Calculated properties

r2SCAN+rVV10 run on selenium dioxide (Pbcm, no. 57) finished: calculated least direct gap = 3.90 eV
r²SCAN run on MnSi2O6 (C2/c, no. 15) finished: volume = 10.8 Å³ per atom
r2SCAN+rVV10 run on ScGaS3 (Cmc2_1, no. 36) finished: density = 3.22 g/cm³, energy above competing phases = 13 meV/atom, cohesive energy = 4.80 eV/atom
HSE run on Ba3Fe2TiO9 (P6_3mc, no. 186) finished: energy of formation = -2.44 eV per atom
r²SCAN run on MoPt2-type VPt2 (Immm) finished: largest atomic moment = 1.10 μB, magnetisation = 0.00 T, size of the spin polarisation at Fermi level = 0.00 %, lead of parallel spins over the best other order = -49 meV per magnetic atom
r²SCAN run on TbCu2Si2(1 1 4) slab (I4/mmm, no. 139) finished: surface energy = 1.65 J/m²
HSE run on Te24O49 (P1, no. 1) finished: calculated band gap = 4.18 eV
r²SCAN run on Hf4N5 (R-3m, no. 166) finished: net moment = 0.00 μB per atom
r²SCAN run on full-Heusler Ru2MnSn finished: largest atomic moment = 3.63 μB, magnetisation = 0.00 T, size of the spin polarisation at Fermi level = 0.00 %, lead of parallel spins over the best other order = -108 meV per magnetic atom [experimental value: ordered moment 3.4 μB (for Mn, 15 K, neutron powder diffraction)]
r2SCAN+rVV10 run on Ba2RuH6 (Fm-3m, no. 225) finished: energy of formation = -0.68 eV per atom
LAK run on Ba8Ca8Mg7SiP16 (Pm, no. 6) (remark: the magnetic order is undecided) finished: largest atomic moment = 0.14 μB, magnetisation = 0.01 T
r²SCAN run on 4H-silicon carbide (P6_3mc, no. 186) finished: volume = 10.3 Å³ per atom [experimental value: SiC (R3m): volume 10.33 Å³/atom (diffraction)]
r²SCAN run on copper germanium sulfide(1 0 0) slab (Imm2, no. 44) finished: surface energy = 0.38 J/m²
r²SCAN run on Na2YRu4P4 (I4/mmm, no. 139), face: (0 0 1) finished: mean surface energy of the equilibrium shape = 0.66 J/m², share of the equilibrium shape on its main form of face = 65 %, flatness of the equilibrium shape = 4.27, elongation of the equilibrium shape = 1, sphericity of the equilibrium shape = 0.67, formation energy of a 5 nm particle = -0.742 eV per atom
r2SCAN+rVV10 run on Co24TaSe50 (C2/m, no. 12) finished: bulk modulus = 63 GPa
r2SCAN+U run on bismuth ferrite (Pcca, no. 54) finished: energy of formation = -1.52 eV per atom
HSE run on KTl3In4Te8 (P422, no. 89) finished: calculated band gap with spin-orbit coupling = 1.30 eV
r2SCAN+rVV10 run on Cd4(BH4)Br7 (P3m1, no. 156) finished: volume = 21.7 Å³ per atom
r²SCAN run on Y3Hf2N5 (R-3m, no. 166) finished: calculated band gap = 0.00 eV
a learned potential, on a structure that the potential relaxed and DFT didn't run on Zr5Pt4Si (Cmcm, no. 63) finished: volume by a learned potential, on a structure that it relaxed and DFT didn't = 18.66 Å³ per atom, formation energy by a learned potential, on a structure that it relaxed and DFT didn't = -1.022 eV per atom, energy above rivals by a learned potential, on a structure that it relaxed and DFT didn't = 61 meV per atom
HSE run on Ba2WO2N2 (P21/c) finished: calculated least direct gap = 4.12 eV, calculated band gap with spin-orbit coupling = 4.09 eV
r2SCAN+rVV10 run on Pt2NiAl (P4/mmm, no. 123) finished: density = 14.73 g/cm³, energy above competing phases = -32 meV/atom, cohesive energy = 5.92 eV/atom, states at Fermi level = 0.41 per eV per atom
r²SCAN run on Zn2NCl (Pna2_1, no. 33) finished: calculated band gap = 2.62 eV [experimental value: band gap 3.21 eV]
r2SCAN+rVV10 run on Ba2Al2Se5 (Pbca, no. 61) finished: volume = 28.6 Å³ per atom